First-principles data

compound, space group, experimental value, theory, result
RbKMnCl6, "P312, no. 149", -, r2SCAN+U+rVV10 shifted to the HSE06 gap, refractive index in the long-wavelength limit 1.78; electronic part of the relative permittivity (ε_el) 3.18; refractive index at 589 nm 1.92; long-wavelength refractive-index anisotropy 0.000; birefringence (λ = 589 nm) 0.003; direct-transition absorption onset at α = 1 × 10⁴ cm⁻¹ 2.46 eV
K2CeCuCl8, "P-1, no. 2", -, r2SCAN+rVV10 shifted to the HSE06 gap, refractive index in the long-wavelength limit 1.81; electronic part of the relative permittivity (ε_el) 3.28; refractive index at 589 nm 1.91; long-wavelength refractive-index anisotropy 0.140; birefringence (λ = 589 nm) 0.212; direct-transition absorption onset at α = 1 × 10⁴ cm⁻¹ 2.63 eV
CuO, "P4_2/mmc, no. 131", "CuO (C2/c): electronic permittivity = 6.45 (polycrystal, ellipsometry); CuO (tenorite, C2/c): refractive index = 2.63 (at 589 nm), size of the birefringence = 0.54 (single crystal)", r2SCAN shifted to the HSE06 gap, refractive index in the long-wavelength limit 2.52; electronic part of the relative permittivity (ε_el) 6.35; refractive index at 589 nm 2.76; long-wavelength refractive-index anisotropy 0.327; birefringence (λ = 589 nm) 0.404; Abbe number 6.8
Ca2CrVO6, "P2_1/c, no. 14", -, r2SCAN+U shifted to the HSE06 gap, refractive index in the long-wavelength limit 2.55; electronic part of the relative permittivity (ε_el) 6.50; refractive index at 589 nm 2.93; long-wavelength refractive-index anisotropy 0.034; birefringence (λ = 589 nm) 0.061; direct-transition absorption onset at α = 1 × 10⁴ cm⁻¹ 2.43 eV
ZnIn2SeS3, "P2/m, no. 10", -, r2SCAN+rVV10 shifted to the HSE06 gap, refractive index in the long-wavelength limit 2.48; electronic part of the relative permittivity (ε_el) 6.13; refractive index at 589 nm 2.68; long-wavelength refractive-index anisotropy 0.059; birefringence (λ = 589 nm) 0.050; direct-transition absorption onset at α = 1 × 10⁴ cm⁻¹ 2.33 eV
Zn3Mn2O7, "Cmc2_1, no. 36", -, r2SCAN+U shifted to the HSE06 gap, refractive index in the long-wavelength limit 2.55; electronic part of the relative permittivity (ε_el) 6.49; refractive index at 589 nm 2.83; long-wavelength refractive-index anisotropy 0.036; birefringence (λ = 589 nm) 0.099; direct-transition absorption onset at α = 1 × 10⁴ cm⁻¹ 2.42 eV
Na2YbMoO4(PO4), "Ibca, no. 73", -, r2SCAN shifted to the HSE06 gap, refractive index in the long-wavelength limit 1.64; electronic part of the relative permittivity (ε_el) 2.69; refractive index at 589 nm 1.65; long-wavelength refractive-index anisotropy 0.041; birefringence (λ = 589 nm) 0.044; Abbe number 68
Al3AsSe3, "Cm, no. 8", -, r2SCAN+rVV10 shifted to the HSE06 gap, refractive index in the long-wavelength limit 2.48; electronic part of the relative permittivity (ε_el) 6.14; refractive index at 589 nm 2.62; long-wavelength refractive-index anisotropy 0.037; birefringence (λ = 589 nm) 0.032; direct-transition absorption onset at α = 1 × 10⁴ cm⁻¹ 3.08 eV
ScV(PO4)2, C2/m, -, r2SCAN+U shifted to the HSE06 gap, refractive index in the long-wavelength limit 1.78; electronic part of the relative permittivity (ε_el) 3.17; refractive index at 589 nm 1.80; long-wavelength refractive-index anisotropy 0.127; birefringence (λ = 589 nm) 0.142; Abbe number 44
Cs2MgPo2, "Ibam, no. 72", -, r2SCAN+rVV10 shifted to the HSE06 gap, refractive index in the long-wavelength limit 2.19; electronic part of the relative permittivity (ε_el) 4.80; refractive index at 589 nm 2.38; long-wavelength refractive-index anisotropy 0.061; birefringence (λ = 589 nm) 0.084; direct-transition absorption onset at α = 1 × 10⁴ cm⁻¹ 2.62 eV
Mg2RhO2(BO3), "Pbam, no. 55", -, r2SCAN shifted to the HSE06 gap, refractive index in the long-wavelength limit 1.97; electronic part of the relative permittivity (ε_el) 3.87; refractive index at 589 nm 2.02; long-wavelength refractive-index anisotropy 0.124; birefringence (λ = 589 nm) 0.156; Abbe number 25
Ca3Rh2H12, P-3m1, -, r2SCAN shifted to the HSE06 gap, refractive index in the long-wavelength limit 2.13; electronic part of the relative permittivity (ε_el) 4.54; refractive index at 589 nm 2.21; long-wavelength refractive-index anisotropy 0.028; birefringence (λ = 589 nm) 0.036; Abbe number 19